Computed values

| Crystal | Space group | System | Method | Result | experimental value |
|---|---|---|---|---|---|
| FeAsTe | P2₁/c | - | r2SCAN | formation energy per atom -0.1 eV atom⁻¹ | - |
| Ag₂GeTeS₂ | Imm2 | - | r²SCAN, harmonic | frequency of the lowest-lying optic mode at the Brillouin-zone centre (r²SCAN, imaginary taken as negative) 29 cm-1; max. phonon frequency at q = 0 (r2SCAN, without NAC) 393 cm-1; ω_min at cell-doubling q-points (r2SCAN, negative if imaginary) 12 cm-1; frequency of the leading phonon instability in r²SCAN (negative, 0 if no mode is unstable) 0 cm-1; maximum phonon frequency (r2SCAN) 413 cm-1; mean phonon wavenumber at the r²SCAN level 153 cm-1 | - |
| MgSO₄ | Cmcm | - | r2SCAN | volume 11 Å3/atom | volume 11.03 Å³/atom (300 K, diffraction) |
| HoPtGe | Pnma | - | r2SCAN | compression modulus 136 GPa | - |
| BrF3 | Cmc21 | (100) surface | r²SCAN+rVV10 | specific surface energy 0.1 J m-2 | - |
| In₃GaN₄ | Cm | - | r²SCAN's bands fitted to HSE06's (with spin-orbit coupling) | band gap used in the calculation (HSE06 with spin-orbit coupling) 1.02 eV | - |
| PrPd₂Sn₄ | Cmcm | (201) slab | r²SCAN+rVV10 | work function Φ 4.2 eV | - |
| NaGd₂Te₃ | C2/m | (131) slab | r2SCAN | specific surface energy 0.4 J m-2 | - |
| Ca3Al2O6 | I4/mmm | - | r²SCAN+rVV10 | calculated E_P at the smallest direct gap 0.00 eV | - |
| CaBi₄O₉ | P2/c | - | r2SCAN | crystal density 8.23 g/cm3; decomposition energy ΔE_d (compound minus competing phases) 26 meV per atom; E_coh 4.04 eV atom⁻¹ | - |
| Ta9VO25 | I-4 | - | an optimally tuned hybrid with spin-orbit coupling | calculated VBM–CBM gap 4.6 eV | - |
| NaZnSb₂ | Pmmn | - | r²SCAN+rVV10 | formation energy per atom -0.2 eV atom⁻¹ | - |